Calculated properties

WTe2, sheet | PBE | WF 4.4 eV
lithium scandium cobalt hydride LiScCoH$_{5}$ (P4/nmm), biaxially strained by +1.5% in the (001) plane | PET-OMat-S (machine-learned potential) | min. optical phonon freq. at Γ (imag. as negative) 109.5 cm⁻¹
Sn3GeSi2N8 (Pm), -1.6% biaxial strain in the (010) plane | PBE | harmonic mean of the directional hole effective masses 1.675 m_0 | energy relative to the unstrained structure 7.540 meV per atom | half-trace of the in-plane stress tensor (compression negative) -5.227 GPa
cubic Laves phase Au$_{2}$Pb, biaxially strained by +1.2% in the (110) plane | r2SCAN (remark: without LO-TO splitting) | highest phonon wavenumber at q = 0 (without LO–TO splitting) 170 cm⁻¹
zinc-blende BP (F-43m) | MACE-MPA-0 (machine-learned potential) | modulus of rigidity (Hill average) 94.77 GPa | VRH Young's modulus 234.7 GPa | C11 213.5 GPa | C12 117.5 GPa | C44 149.0 GPa | isotropic Poisson ratio (VRH) 0.238 [experiment: shear modulus = 136 GPa, Young's modulus = 324 GPa, C11 = 315 GPa (cubic, single crystal, 298 K), C12 = 100 GPa (zincblende, 298 K, Brillouin scattering), C44 = 160 GPa (293 K), Poisson's ratio = 0.19]
Pt-Rh-Co compound PtRhCo$_{2}$ (R$\bar{3}$m) | RPBE | net magnetization 1.1 μB/atom
B2 Ge1 O6 Pb1 (R$\bar{3}$) | SevenNet-0 (machine-learned potential) | atomic volume 11 Å³ per atom
Cs2BaHfS4 (P-3m1) | PET-OMat-S (machine-learned potential) | atomic volume 31 Å³ per atom
CuPt-ordered InGaP2 (R3m) | PBE | harmonic mean of the directional hole effective masses 0.142 m_0
ordered Ta$_{0.5}$Nb$_{1.5}$CN (Pm) | PBEsol | atomic volume 11 Å³ per atom
γ-VH2 (Fm-3m) | MACE-MPA-0 (machine-learned potential) | modulus of rigidity (Hill average) 74.94 GPa | VRH Young's modulus 199.6 GPa | C11 301.9 GPa | C12 146.1 GPa | C44 73.00 GPa | isotropic Poisson ratio (VRH) 0.332
FeNiO2 (C2/m), +1% uniaxial strain along [010], other dimensions held | PBEsol | average nearest-neighbor distance ⟨d$_{NN}$⟩ 2.061 Å | shortest O–neighbor distance in the first coordination shell 2.051 Å | maximum first-shell bond length around oxygen 2.123 Å
niobium sulfide Nb$_{5}$S$_{4}$ (I4/m) | vdW-DF (remark: doubtful: it includes the strain energy of another functional's geometry) | E$_{form}$ -1.0 eV/atom
Mn-Ni-Mg-Al compound Mn$_{2}$NiMgAl$_{4}$ (Pmmm) | LDA | density of states within about 0.2 eV of the Fermi energy 0.496 states/eV per atom | near-E$_{F}$ spin polarization 12.92 % | largest single-site spin moment (m$_{max}$) 2.852 μB
TaMoS2Se2 (P3m1), -4.5% biaxial strain in the (0001) plane | PBE | density of states within about 0.2 eV of the Fermi energy 0.493 states/eV per atom
TiPtS4 (P2/m) | PBE (remark: doubtful: the gap is so narrow that the bands may be inverted) | harmonic mean of the directional hole effective masses 0.420 m_0
cubic STO, biaxially strained by -1.6% in the (001) plane | PBEsol | theoretical band-gap energy 1.8 eV [experiment: unstrained SrTiO3 (Pm-3m): band gap = 3.2 eV (298 K)]
Zn5S4Se (I-4m2) | r2SCAN | atomic volume 20 Å³ per atom
C1 Na6 Te1 (Pmmm) | PET-OMAD-S (machine-learned potential) | atomic volume 32 Å³ per atom
HfZrO4 (P-4m2), +1.6% biaxial strain in the (001) plane, other dimensions held | LDA (remark: doubtful) | harmonic mean of the directional hole effective masses 1.459 m_0
Sc-Pt-Li compound Sc$_{2}$PtLi (Fm$\bar{3}$m), cell parameters taken from Sc$_{2}$PtGa | PBE (remark: without LO-TO splitting) | highest phonon wavenumber at q = 0 (without LO–TO splitting) 363 cm⁻¹
RhNiAl2 (P4/mmm), +1.2% uniaxial strain along [001] | PW91 | density of states within about 0.2 eV of the Fermi energy 0.429 states/eV per atom | average Fermi velocity 4.637 10⁵ m/s | energy relative to the unstrained structure 0.642 meV per atom | σ$_{uniaxial}$ (tensile > 0) 1.539 GPa
α-NiS (P63/mmc), +1.5% uniaxial strain along [1-100] | PBE | a 3.480 Å | cell length c 5.181 Å | mass per unit volume 5.619 g/cc | average nearest-neighbor distance ⟨d$_{NN}$⟩ 2.368 Å | shortest Ni–neighbor distance in the first coordination shell 2.367 Å | maximum first-shell bond length around nickel 2.591 Å [experiment: unstrained NiS (NiAs type, P63/mmc): a = 3.43, c = 5.34 Å, density = 5.5 g/cm³]
fcc lanthanum | r²SCAN+D3(BJ) | atomic volume 35 Å³ per atom [experiment: volume = 37.03 Å³/atom (diffraction)]